First-principles data

Crystal  Space group  System  Functional  Remark  Cell volume per atom [Å^3/atom]  experimental value
AlB2-type yttrium diboride  -  -  rev-vdW-DF2  -  12.0  volume = 11.98 Å³/atom (diffraction)
B1 indium nitride  -  -  DFT (PBE)  -  13.0  InN (P63mc): volume = 15.39 Å³/atom (diffraction)
Mg4ZnO5  R-3m  -1% uniaxial strain along [0001]  SevenNet-0 (machine-learned potential)  -  9.7  -
Ta6CN2  P312  -1.6% biaxial strain in the (10-10) plane  DFT (r2SCAN)  -  13.2  -
NbReGe2Si2  Cm  -0.5% biaxial strain in the (001) plane  DFT (PBEsol)  -  14.3  -
PbHgSeTe  P3m1  -  PBE+D3(BJ)  -  38.2  -
fluorite-type cobalt disilicide  -  -1% biaxial strain in the (111) plane  GFN1-xTB (tight binding)  -  13.6  unstrained CoSi2 (Fm-3m): volume = 12.87 Å³/atom (diffraction)
Sb (antimony)  Pm-3m  at 2 GPa  DFT (PBEsol)  -  27.9  Sb (Pm-3m) at ambient pressure: volume = 31.55 Å³/atom (diffraction)
ordered WS1.5Se0.5  Cm  -  PBE+D3(BJ)  -  18.0  -
rock-salt InSe  Fm-3m  -  DFT-LDA  -  24.2  -
ordered Sb2Se1.5Te1.5  P-1  -1% biaxial strain in the (001) plane  PBE+D3(BJ)  doubtful: it relaxed to a cell whose proportions differ from the given one's by over 8%  28.6  -
MgGeN2 (magnesium germanium nitride)  R3m  at 15 GPa  PET-OMAD-S (machine-learned potential)  -  11.0  -
ordered Ge0.25Si0.75  P-6m2  -0.75% biaxial strain in the (11-20) plane  Tersoff (force field)  -  20.4  -
ordered Sn0.25Ge0.75  P6_3mc  -1.5% uniaxial strain along [0001]  DFT (PBE)  -  26.6  -
AlB5N6  Amm2  -  MACE-MPA-0+D3(BJ) (machine-learned potential)  -  9.4  -
SnGeTe2  C2/m  +0.75% biaxial strain in the (100) plane  DFT (PBE)  -  30.4  -